First-principles data

crystal, symmetry, case, functional, remark, result, expt.
Ba4 Cu1 Ir1 Zn2 (11-20), "P-6m2, hexagonal", 8.9 Å film, DFT-PBEsol, -, density of states within about 0.2 eV of the Fermi energy 0.861 states/eV per atom, -
Pt2Sn3, P63/mmc, -, rev-vdW-DF2, -, density of states within about 0.4 eV of the Fermi energy 0.365 states/eV per atom, -
As1 Cs1 Zn1 (010), "C2/m, monoclinic", 10.4 Å film, DFT-HSE06, -, electron affinity (EA) 2.04 eV, -
B1 C4 Cu1 N4, "P-43m, cubic", "substitutional Al on the Cu site (Al_Cu), 1 in 4", DFT (LDA), -, net spin magnetic moment per cell 2 μB; largest atomic spin magnetic moment 0.238 μB, -
C2 Ga1 Ge1 Hf4 (11-20), "P-6m2, hexagonal", 4.9 Å film, DFT-PBEsol, -, density of states within about 0.2 eV of the Fermi energy 0.706 states/eV per atom, -
Al4 Ga2 N3 P3, "Cm, monoclinic", "neutral P on the Ga site (P_Ga) (4-fold site), 24-atom cell, from the pure elements", AM05, doubtful: it includes the strain energy of another functional's geometry, defect formation energy 1.96 eV, -
Cu1 Ga1 Y2 (110), "P4/mmm, tetragonal", 9.7 Å film, DFT-r2SCAN, -, density of states within about 0.2 eV of the Fermi energy 0.690 states/eV per atom, -
Ag2 Au1 Ga1 La4 (11-20), "R-3m, rhombohedral", 7.9 Å film, r2SCAN+SOC, -, surface energy γ 0.85 J m-2, -
MgNi4O8, R-3m, "Co substituting for Ni (site 2 of 2), 1 in 8", DFT-HSE06, -, theoretical largest energy gap near the Fermi level 0.876 eV; theoretical ε(lowest unoccupied) − ε(highest occupied) 0.000 eV; net spin magnetic moment per cell 3 μB; largest atomic spin magnetic moment 1.707 μB, -
S2 Sn1, "I4₁/amd, tetragonal", "substitutional Ru on the Sn site (Ru_Sn), 1 in 8", N12, -, net spin magnetic moment per cell 1.984 μB; largest atomic spin magnetic moment 1.004 μB, -
Rh3 Sc1 (311), "Pm-3m, cubic", 3.5 Å film, HISS, -, work function Φ 3.84 eV, -
Ge2 O7 Sc1 Y1, "C2, monoclinic", "neutral missing O atom (V_O) (site 3 of 4), 33-atom cell", DSH, -, theoretical largest energy gap near the Fermi level 5.870 eV; theoretical ε(lowest unoccupied) − ε(highest occupied) 5.870 eV, -
Ba1 Cu2 Mg1, "P6₃/mmc, hexagonal", "substitutional Mn on the Cu site (Mn_Cu), 1 in 16", optB86b-vdW, doubtful: it includes the strain energy of another functional's geometry, substitution energy 1.42 eV, -
FeIrB, Fdd2, -, DFT-PBEsol, -, cell volume per atom 11.2 A^3/atom, -
ordered InCl₀.₆I₀.₄ (100), "C2/m, monoclinic", 19.0 Å film, DFT-HSE06, -, mean NN distance 2.957 Å; film thickness (nucleus to nucleus) 18.31 Å; shortest interatomic distance 2.767 Å, -
Ag1 Bi2 Li2 Sc1, "Cm, monoclinic", -, DFT-PBEsol, -, cell volume per atom 21.1 A^3/atom, -
Al3 Cr1 La2, "P6₃/mmc, hexagonal", -, DFT-PBEsol, -, net magnetic moment μ 0.40 μB per atom, -
ordered SrPd₂In₀.₂₅Ga₀.₇₅, "Fmm2, orthorhombic", -, DFT-r2SCAN, -, density 7.065 g/cm³; mean NN distance 2.721 Å; unit cell dimension a 8.798 Å; length of lattice vector b 13.87 Å; lattice parameter c 11.76 Å; In–neighbour distance averaged over the 6 closest atoms 2.712 Å, -
Al5 Ni4 Ru1 (110), "P4/mmm, tetragonal", 8.3 Å film, GAM, doubtful: it includes the strain energy of another functional's geometry, surface energy γ 2.27 J m-2, -
MgCd4BeS3Te3, Cm, -, AK13, -, median energy of optical excitations 6.145 eV, -
Hf2VAuC, P4/mmm, "neutral Au-on-V antisite, 30-atom cell", DFT-PBEsol, doubtful, density of states within about 0.4 eV of the Fermi energy 0.645 states/eV per atom; electron spin polarization in an energy window around EF 0.29 %; net spin magnetic moment per cell 1.472 μB; largest atomic spin magnetic moment 0.848 μB, -
Ba3 O5 Pb1, "P-43m, cubic", -, DFT-PBEsol, -, cell volume per atom 21.0 A^3/atom, -
B1 Ir6 Ti2, "Fm-3m, cubic", "neutral missing Ir atom (V_Ir), 36-atom cell, from the pure elements", r2SCAN+SOC, doubtful: it includes the strain energy of another functional's geometry, defect formation energy 1.92 eV, -
rutile TiO₂, "P4₂/mnm, tetragonal", -, Buckingham (force field), -, cell volume per atom 10.1 A^3/atom, volume 10.39 Å³/atom (diffraction)
Ag3 Hf3 Hg1 Mg2 Ti3, "Cmm2, orthorhombic", -, DFT-PBEsol, -, density 9.283 g/cm³; mean NN distance 2.862 Å; unit cell dimension a 4.276 Å; length of lattice vector b 12.92 Å; lattice parameter c 8.107 Å; Mg–neighbour distance averaged over the 12 closest atoms 2.987 Å, -
Ca1 Cu1 La1 Te3 (010), "P2₁/m, monoclinic", 4.3 Å film, DFT-r2SCAN, -, ionisation energy 5.17 eV, -
Hf1 Mo1 O6 Zr1, "Cm, monoclinic", -, DFT-PBEsol, -, net magnetic moment μ 0.22 μB per atom, -
Mo3 Se7 Te1 Ti1, "P1, triclinic", -, vdW-DF-cx, -, density of states within about 0.4 eV of the Fermi energy 0.401 states/eV per atom, -
C2 P1 Sn1 Ti4 (11-20), "P-6m2, hexagonal", 4.7 Å film, DFT-PBEsol, -, surface energy γ 2.46 J m-2, -
Hf1 Se4 Te1, "C2/m, monoclinic", "nanosheet, 2 layers", rVV10, -, cleavage energy 0.40 J m-2, -
Al4 Ge2 Ni1 Y1, "R-3m, rhombohedral", -, DFT-HSE06, -, density of states within about 0.2 eV of the Fermi energy 0.142 states/eV per atom, -
Al3 Zn4 (0001), "P6₃/m, hexagonal", 4.6 Å film, HSEsol, doubtful: it includes the strain energy of another functional's geometry, surface energy γ 0.69 J m-2, -